- MnFePtNi(11-20) slab [#160], 4.0 Å slab: PBEsol (remark: not the ground state) calculated electronic band gap 0.00 eV
- Nb4C3N [#221]: PBE E_form -0.73 eV per atom
- delta′-NbN [P63/mmc], (11-20) surface, 6.0 Å film: PBE WF 3.81 eV; vs observed: NbN (phase not stated): work function = 3.92 eV
- cubic barium metatitanate: PBEsol volume 12.6 Å^3/atom; vs observed: volume = 12.86 Å³/atom (diffraction)
- MgPb2SSe2 [#164], neutral Pb antisite on the Mg site, 24-atom supercell, elemental reference states: PBE energy of formation 1.51 eV
- WMoO6 [#7]: r2SCAN a 5.281 Å, unit-cell edge length b 5.157 Å, cell parameter along the c axis 7.759 Å
- YPbPS(110) slab [#123], 11.5 Å slab: PET-OMAD-S (machine-learned potential) E_surf 0.48 J m⁻²
- Au2Cu [P-3m1]: PBEsol average DOS within approximately ±0.4 eV of the Fermi level 0.271 states/eV per atom
- wurtzite GaSb [P63mc], (10-10) surface, 11.2 Å film: LDA electron affinity (EA) 4.15 eV; vs observed: GaSb (F-43m): electron affinity = 4.06 eV (approximate value)
- indium monobismuthide (InBi) [#194], (10-10) slab, 14.4 Å slab: PBE+D3(BJ) WF 4.04 eV
- MgCl2 [P42/mnm], Te substituting for Cl, under -1% of biaxial strain in the (001) plane, 1 in 16: HSE06@PBE calculated maximum gap around the Fermi energy 2.443 eV, calculated energy of the lowest unoccupied state relative to the highest occupied state 1.893 eV, total magnetization of the cell 1 μ_B, largest local spin magnetic moment μ_spin 0.373 μ_B; vs observed: undoped MgCl2 (R-3m): band gap = 9.2 eV
- MgMnN2 [I-42d]: LDA (remark: doubtful) average DOS within approximately ±0.4 eV of the Fermi level 0.592 states/eV per atom
- TiHfCN(110) slab [#123], 9.0 Å slab: PBEsol (remark: doubtful: it includes the strain energy of another functional's geometry) E_surf 1.54 J m⁻²
- Ca2OsH6(111) slab [#225], 8.3 Å slab: r2SCAN IP 3.90 eV
- Zr2GeSi3N8 [#166]: PET-OMat-S (machine-learned potential) bulk modulus K 229 GPa
- MoPtNi(100) slab [#44], 4.0 Å slab: PET-OMat-S (machine-learned potential) E_surf 2.33 J m⁻²
- fluorite-type scandium(II) hydride: r2SCAN average DOS within approximately ±0.2 eV of the Fermi level 0.224 states/eV per atom, mean magnitude of the group velocity on the Fermi surface 5.919 10⁵ m/s
- IrO2 [P42/mnm], N substituting for O, 1 in 16: PBE (remark: doubtful: it includes the strain energy of another functional's geometry) ΔE_sub 1.43 eV
- hafnium zirconate (HfZrO4) [#115], substitutional N on the O site (next to 2 Hf), -1% equibiaxial strain parallel to (001), N doping level 25%: LDA (VWN) (remark: doubtful: the moment doesn't fit the electron count, so bands are partly filled on this k-mesh) total magnetization of the cell 0.505 μ_B, largest local spin magnetic moment μ_spin 0.255 μ_B
- CoCu(11-20) slab [#187], 4.9 Å slab: PBE average DOS within approximately ±0.2 eV of the Fermi level 1.093 states/eV per atom, spin polarization near the Fermi level -65.60 %, largest local spin magnetic moment μ_spin 1.836 μ_B
- AuCuSn2 [#187], neutral Au vacancy, supercell size: 32 atoms: PBE average outward displacement of the defect's nearest neighbors -0.117 Å, maximum host-atom displacement 0.139 Å
- Bi2O2Se [I4/mmm], F substituting for O, 1 in 10: PBEsol calculated maximum gap around the Fermi energy 0.453 eV, calculated energy of the lowest unoccupied state relative to the highest occupied state 0.000 eV
- Mn2Pt2SnSb [#160], substitutional Cr on the Mn site (site 1 of 2), Cr doping level: 25%: LAK average DOS within approximately ±0.4 eV of the Fermi level 0.423 states/eV per atom, spin polarization near the Fermi level 24.74 %, total magnetization of the cell 14.69 μ_B, largest local spin magnetic moment μ_spin 4.038 μ_B
- TaNbC2(11-20) slab [#187], 3.7 Å slab: PBEsol (remark: doubtful) WF 4.07 eV
- TiNb2TaC4 [#10], neutral Ti antisite on the Ta site, supercell size: 32 atoms: r2SCAN average DOS within approximately ±0.4 eV of the Fermi level 0.321 states/eV per atom
- In2PAs(11-20) slab [#166], 7.8 Å slab: MS2 (remark: doubtful: the k-mesh, or the interpolation on it, may be too coarse) average DOS within approximately ±0.2 eV of the Fermi level 0.393 states/eV per atom
- B20 cobalt monosilicide(001) slab, 8.8 Å slab: r2SCAN (remark: doubtful: it includes the strain energy of another functional's geometry) E_surf 2.11 J m⁻²
- SnGeO4(010) slab [#65], 13.3 Å slab: HSE06 calculated electronic band gap 2.23 eV
- La5Sn3 [#193], neutral La vacancy (15-fold site), lanthanum-rich, 32 atoms/cell: MACE-MPA-0 (machine-learned potential) energy of formation 2.07 eV
- Al2InGaN3As [Amm2]: PBEsol a 3.368 Å, unit-cell edge length b 7.053 Å, cell parameter along the c axis 9.704 Å, ρ 5.121 g/cm^3, mean nearest-neighbour distance 2.010 Å, mean interatomic distance between indium and its 3 nearest neighbouring atoms 2.234 Å
- In2GaP3(010) slab [#44], 12.1 Å slab: WC IP 5.08 eV
- GeSi2O6 [#5], substitutional Ga on the Ge site, on 1 of 4 sublattice sites: r2SCAN total magnetization of the cell 1 μ_B, largest local spin magnetic moment μ_spin 0.134 μ_B